Simulation summary

Q: What does PBE give for Ag2P2Te3S3 in #8?
A: The volume is 28.7 Å³/atom.

Task: estimate the PBE result for Li6AsPO8 in #6.
Answer: volume 10.6 Å³/atom

Task: estimate the PBEsol result for Mo4AlCrN6 in #146.
Answer: volume 9.3 Å³/atom

Task: estimate the SevenNet-l3i5 (machine-learned potential) result for BaCaNb2O6 in P4mm.
Answer: volume 13.9 Å³/atom

Task: estimate the PET-OMat-S (machine-learned potential) result for cuprostibite (dicopper antimonide).
Answer: volume 16.5 Å³/atom
When it is measured, the volume is 16.28 Å³/atom (diffraction).

Task: estimate the PBE+D3 result for Cs3RbCl2Br2 in #139.
Answer: volume 47.1 Å³/atom

Q: What does PBE give for PdNiGe in P4/nmm?
A: The volume is 14.0 Å³/atom.

Task: estimate the PET-OMAD-S (machine-learned potential) result for ruthenia in #205.
Answer: volume 9.3 Å³/atom
In experiments on RuO2 (P42/mnm), the volume is 10.45 Å³/atom (diffraction).